Simulation summary

We ran CHGNet 0.3.0 (machine-learned potential) on zincblende InP (uniaxially strained by -1.5% along [001]) and found that its cell volume per atom is 26.4 A^3/atom. Experiment gives unstrained InP (F-43m) a volume of 25.41 Å³/atom (diffraction).

We ran PBEsol on Ru3Ag (#123) and found that its lattice parameter a is 2.687 Å, its lattice constant c is 7.849 Å, its ρ is 12.05 g/cc and its mean distance to the closest neighbouring atom is 2.643 Å.